DFT results

## beta-CK2O3 (C2/c, no. 15)
r2SCAN+rVV10 results
calculated band-gap energy: 4.52 eV

## tetragonal FeO6Pb2Ta (P4/mmm, no. 123), lattice parameters set to Ba2FeTaO6 values
HSE06 results
largest local magnetic moment (spin contribution): 4.263 μB
observed: unstrained FeO6Pb2Ta (alloy, R3m): ordered moment = 3.08 μB (for Fe, 10 K, neutron powder diffraction)

## trigonal GaInSe2 (P3m1, no. 156), [11-20] axis strained uniaxially by +1.5%
PBEsol+D3(BJ) results
E(ε) − E(0): 1.186 meV atom⁻¹
axial stress under uniaxial loading (tensile positive): 0.971 GPa

## monoclinic Na2H3CO4F (P2_1/m, no. 11), (010) in-plane biaxial strain of -2%
PBEsol results
remark: doubtful
direction-averaged hole mass m_h (harmonic mean): 4.871 mₑ

## rock-salt ZrO (Fm-3m)
PBEsol results
K_0: 222 GPa

## orthorhombic MgO3Zn2 (Imm2, no. 44), [001] axis strained uniaxially by -2.4%
HSE06@PBE results
calculated E_g (direct): 3.300 eV
observed: MgO3Zn2 (alloy, P63mc): band gap = 3.99 eV (film, optical transmission)

## rhombohedral Al3GaO6 (R-3, no. 148), ordered, space group R-3, 12% unlike pairs
PW91 results
remark: doubtful: it includes the strain energy of another functional's geometry
ΔE relative to the R3 configuration: 1.604 meV atom⁻¹

## tetragonal BaO9Pb2Sn3 (P4/mmm, no. 123), (001) in-plane biaxial strain of +3%
PBE results
calculated E_g (direct): 0.731 eV

## GeSb4Te4 (P-3m1)
r2SCAN+rVV10 results
volume per atom: 31.0 Å^3/atom

## monoclinic Cd5S4Se (Cm, no. 8)
AM05 results
direction-averaged hole mass m_h (harmonic mean): 0.293 mₑ

## Pb6SSe5 (C2/m), at 1 GPa
PBE results
lattice parameter a: 7.523 angstrom
length of lattice vector b: 13.03 angstrom
cell length c: 7.524 angstrom
theoretical density: 7.975 g cm⁻³
mean nearest-neighbour (NN) spacing: 3.039 angstrom
min. S–1NN distance: 3.017 angstrom

## tetragonal GeO4Si (P-42_1m, no. 113)
GW (G0W0 from PBE) results
calculated band-gap energy: 5.49 eV